With HSE06, we obtain for FeCo10Ni in Pmm2, No. 25 (remark: doubtful: the cell isn't fully relaxed) a volume of 12 Å³/atom.

With HSE06, we obtain for a neutral vacant zinc site (site 4 of 4) in Zn7SSe6 in Imm2, No. 44 (supercell of 28 atoms) (remark: doubtful: the moment doesn't fit the electron count, so bands are partly filled on this k-mesh) a calculated widest gap near the Fermi level of 1.795 eV, a calculated gap between filled and empty levels of 0.000 eV, a net spin moment of the cell of 1 μB and a largest spin moment on one atom of 0.232 μB.

Calculations on Cu2LaSbO2SSe in Imm2, No. 44 with SevenNet-l3i5+D3(BJ) (machine-learned potential) yield a volume of 16 Å³/atom.

Calculations on a neutral antimony-on-arsenic antisite in LaYAsSb in R3m, No. 160 (supercell of 28 atoms) with r2SCAN yield a density of states within about 0.4 eV of the Fermi level of 0.121 states/eV per atom.

Calculations on Y4AuAl3 in P4/mmm, No. 123 with PET-MAD-S 1.6 (machine-learned potential) yield a shear modulus (Hill average) of 34.50 GPa, a Young's modulus (Hill average) of 88.04 GPa, an elastic constant C11 of 95.72 GPa, an elastic constant C12 of 49.58 GPa, an elastic constant C13 of 54.30 GPa and an elastic constant C33 of 82.69 GPa.

With PBEsol+DMFT, we obtain for a neutral vacant lanthanum site in CaLaCo4 in F-43m, No. 216 (supercell of 24 atoms) a largest lasting moment of a d shell in the paramagnet of 0.915 μB and a largest instantaneous moment of a d shell of 1.628 μB.

With SevenNet-l3i5 (machine-learned potential), we obtain for delafossite silver indium oxide an elastic constant C44 of 11.31 GPa and a Poisson's ratio (Hill average) of 0.382.

With LDA, we obtain for the (010) surface of TaIr5 in Cmmm (17.4 Å film) a calculated band gap of 0.0 eV.

Calculations on palladium substituting for gold (next to 11 Au and 1 Ti) in TiAu8 in I4/mmm, No. 139 (sublattice concentration 1/24) with HSE06 yield a substitution energy of -0.6 eV.

With DD-PBE0, we obtain for aluminum substituting for gallium in BiGaTeO6 in P312, No. 149 (sublattice concentration 1/6) a calculated widest gap near the Fermi level of 4.039 eV and a calculated gap between filled and empty levels of 4.039 eV. In the lab, undoped BiGaTeO6 (P312) shows a band gap of 3.49 eV (298 K, UV-vis diffuse reflectance).

With HISS, we obtain for a (10-10) film of La6GaSb2 (about 15 Å thick (on the ordered crystal's own axes)) a calculated band gap of 0.0 eV.

Calculations on ZrMoWO8 in Cc, No. 9 with PBEsol yield an onset of strong absorption (10 per μm) of 3.361 eV, a reflectance at 589 nm of 19.51 %, a refractive index at 589 nm of 2.582, an extinction coefficient at 589 nm of 0.000 and a refractive index at 193 nm of 2.062.

With HSE06, we obtain for a (11-20)-oriented ordered Mg0.25Zn0.75S0.25Se0.75 surface in P3m1, No. 156 (d_slab = 6.0 Å) a calculated band gap of 3.5 eV.

With HISS, we obtain for Ga4AlBN4BiSb in Cm a calculated band gap of 0.0 eV.

With HSE06, we obtain for a (11-20)-oriented Ru2Co3Ni surface in P3m1, No. 156 (d_slab = 3.9 Å) (remark: doubtful: the cells may be in different spin or electronic states, so their differences needn't come from the stated change) a magnetic moment of 1.4 μB/atom.

Calculations on the (11-20) surface of Co3Pt3Ni in R3m (6.6 Å film) with PBEsol yield a mean distance to the nearest neighbour of 2.433 Å, a distance between the film's outermost nuclei of 5.361 Å and a shortest distance between two atoms of 2.277 Å.

Calculations on a (101)-oriented LaCr2P2 surface in I4/mmm, No. 139 (d_slab = 7.1 Å) with r2SCAN yield a magnetic moment of 1.3 μB/atom.

With r2SCAN, we obtain for Na9TaV2Te12 in P3m1, No. 156 a volume of 32 Å³/atom.

With optB88-vdW, we obtain for Nb4InSiC2 in P-6m2, No. 187 a density of states within about 0.4 eV of the Fermi level of 0.452 states/eV per atom.

Calculations on a (110)-oriented MnCu3Al4 surface in P4/mmm, No. 123 (d_slab = 4.1 Å) with r2SCAN yield a calculated band gap of 0.0 eV.

With HSE06, we obtain for La2AgGa10 in C2/m, No. 12 a density of states within about 0.4 eV of the Fermi level of 0.235 states/eV per atom.

With HSE06, we obtain for iron substituting for silicon in barium disilicide in P6/mmm, No. 191 (sublattice concentration 1/24) (remark: doubtful) a substitution energy of -0.4 eV.

With r2SCAN, we obtain for La4Ni3O8 in I4/mmm a density of states within about 0.4 eV of the Fermi level of 0.192 states/eV per atom, a spin polarisation near the Fermi level of -31.04 % and a largest spin moment on one atom of 0.740 μB.

Calculations on Mo substituting for Ta in Sr2ScTaO6 in C2/m (1 in 4) with PBEsol yield a substitution energy of 3.8 eV.